r²SCAN run on tetragonal Sc3CoNiZn (#139) finished: shear modulus (Hill average) = 46.17 GPa, Young's modulus (Hill average) = 120.8 GPa, Poisson's ratio (Hill average) = 0.308, longitudinal speed of sound in a polycrystal = 5.550 km/s, transverse speed of sound in a polycrystal = 2.923 km/s, elastic Debye temperature = 383.9 K
r²SCAN run on orthorhombic Nb3V2Cr (#65), (001)-plane biaxial strain: +1.2% finished: density of states within about 0.2 eV of the Fermi level = 1.389 states/eV per atom, energy relative to the unstrained cell = 3.342 meV/atom, mean in-plane stress, positive in tension = 2.738 GPa
rVV10 run on cubic Li3Tl (#225) finished: volume = 18.6 Å³ per atom [lab value: volume 18.55 Å³/atom (diffraction)]
r²SCAN run on Ta2ZrV2N5 (P3m1) finished: density of states within about 0.2 eV of the Fermi level = 0.237 states/eV per atom
HSE run on tetragonal ordered ScTa0.5Nb0.5Ge (#115) (remark: doubtful: the cell is unstable against strain in DFT) finished: elastic constant C11 = 114.6 GPa, elastic constant C12 = 172.7 GPa, elastic constant C13 = 76.66 GPa, elastic constant C33 = 248.3 GPa, elastic constant C44 = 69.32 GPa
r²SCAN run on tetragonal ordered Mg0.4Cd0.2Zn0.4Se (#119) finished: volume = 25.3 Å³ per atom
HSE12s run on orthorhombic Mn2Fe3 (#69), external pressure of 6 GPa finished: calculated band gap = 0.00 eV
HSE12 run on rhombohedral CdHfN2 (#166), (0001)-plane biaxial strain: +0.8% finished: calculated smallest direct gap = 3.740 eV, energy relative to the unstrained cell = 2.279 meV/atom, mean in-plane stress, positive in tension = 3.802 GPa
GGA-PBEsol run on rhombohedral BSiPN4 (#146) (remark: without LO-TO splitting) finished: highest zone-center phonon frequency = 1372 cm⁻¹
HSE run on tetragonal ordered Mg0.5Zn0.5BeS2 (#111), (001)-plane biaxial strain: +1% (remark: without LO-TO splitting) finished: highest zone-center phonon frequency = 557 cm⁻¹
GGA-PBEsol run on tetragonal Pt2NiGa (#123) finished: bulk modulus = 229 GPa
r2SCAN+D3(BJ) run on orthorhombic ordered Nb3Mo0.5W1.5 (#38) finished: density of states within about 0.2 eV of the Fermi level = 0.775 states/eV per atom
GGA-PBEsol run on tetragonal AgY2AsTe2 (#119) finished: elastic constant C13 = 41.91 GPa, elastic constant C33 = 44.81 GPa, elastic constant C44 = 3.16 GPa, Poisson's ratio (Hill average) = 0.455, longitudinal speed of sound in a polycrystal = 3.184 km/s, transverse speed of sound in a polycrystal = 0.917 km/s
HSE06+D3(BJ) run on LaBiO2I2 (P4mm) finished: lowest optical phonon at the zone centre (negative if imaginary) = 39.37 cm⁻¹
r²SCAN run on tetragonal ZnSc2SnN4 (#82) finished: volume = 14.0 Å³ per atom
AM05 run on orthorhombic In4SnPb3 (#21) finished: density of states within about 0.4 eV of the Fermi level = 0.486 states/eV per atom, energy of mixing from InSn and InPb in the I41/amd structure = 2.417 meV/atom